Crystal	Space group	Case	Functional	Remark	Result	experiment
ordered Mg$_{0.25}$Cd$_{0.75}$S	R3m	-4.5% biaxial strain parallel to (10$\bar{1}$0)	DFT-PBEsol	-	strain energy 24.54 meV/atom; ⟨σ$_{∥}$⟩ (tension positive) -3.558 GPa	-
Cu$_{2}$InSnSb$_{2}$	R3m	-	PET-OMat-S (machine-learned potential)	doubtful: it relaxed to a cell whose proportions differ from the given one's by over 8%	atomic volume 23.0 Å^3/atom	-
Ga$_{4}$AlP$_{2}$As$_{3}$	R3m	-	SevenNet-l3i5 (machine-learned potential)	-	G$_{Hill}$ 33.72 GPa; Hill-averaged Young's modulus 86.50 GPa; c$_{11}$ 119.0 GPa; c$_{12}$ 45.99 GPa; c$_{13}$ 35.40 GPa; c$_{33}$ 124.9 GPa	-
famatinite (Cu$_{3}$SbS$_{4}$)	-	-	DFT-HSE06	doubtful	calculated minimum direct band gap 0.435 eV	band gap 0.74 eV (famatinite, 298 K)
Ag$_{2}$ZrCl$_{6}$	R$\bar{3}$	-1% biaxial strain parallel to (0001)	r²SCAN+D3(BJ)	-	lowest zone-center optical phonon frequency (negative if imaginary) 33.36 cm-1	-
Y4C2SbAs	P-6m2	-	MS-PBEl	-	atomic volume 21.4 Å^3/atom	-
MoSn$_{2}$S$_{6}$	R$\bar{3}$	-	r²SCAN+rVV10	-	K$_{0}$ 39 GPa	-
VIr3	Pm-3m	+1.5% uniaxial strain along [001]	DFT-r2SCAN	-	lowest zone-center optical phonon frequency (negative if imaginary) 110.1 cm-1	-
KLaSSe	R3m	-	DFT (LDA)	-	calculated E$_{g}$ 2.09 eV	-
AgInSn	Ima2	-	DFT-HSE06	-	atomic volume 23.1 Å^3/atom	-
BaSr$_{3}$Ca$_{2}$S$_{6}$	Cm	-	DFT-PBEsol	-	average ε$_{∞}$ 5.035; n$_{∞}$ (orientational average) 2.244	-
MoRh$_{2}$Zn	P4/mmm	-	vdW-DF2	without LO-TO splitting	ω$_{max}$(Γ) 213 cm-1	-
SnZrPb2O7	C2	-	DFT-HSE06	-	lowest zone-center optical phonon frequency (negative if imaginary) -57.95 cm-1	-
ScAl2N3	P-6m2	+1.5% uniaxial strain along [1-100]	DSH	-	calculated minimum direct band gap 4.013 eV	-
GeBiF$_{5}$	C2/c	-	DFT-PBEsol	without LO-TO splitting	ω$_{max}$(Γ) 493 cm-1	-
nickel thiogallate	I$\bar{4}$	-	DFT-r2SCAN	doubtful: the run may have ended in a false, metastable or unconverged electronic or spin state	calculated E$_{g}$ 0.00 eV	NiGa2S4 (P-3m1): band gap 1.6 eV (0 K, indirect absorption edge against temperature)